DFT results

The (110) surface of chalcopyrite copper indium diselenide [I-42d] (6.2 Å thick layer) was studied in PBE+D3, where its ionization potential equals 4.96 eV. In the lab, CuInSe2 (I-42d) shows an ionisation energy of 5.65 eV (single crystal, (011) face, photoelectron spectroscopy).

Within HSE06@PBE, the (110) surface of boron nitride [F-43m] (19.1 Å thick layer) is found to have an ionization potential of 7.62 eV.

The (11-20) surface of Li2NbBiO6 [R-3] (10.5 Å thick layer) was studied in LDA, where its ionization potential equals 7.33 eV.

Within vdW-DF-cx, a (001)-oriented film of zirconia (about 14 Å thick, with selenium in place of the outermost oxygen) is found to have an ionization potential of 6.17 eV.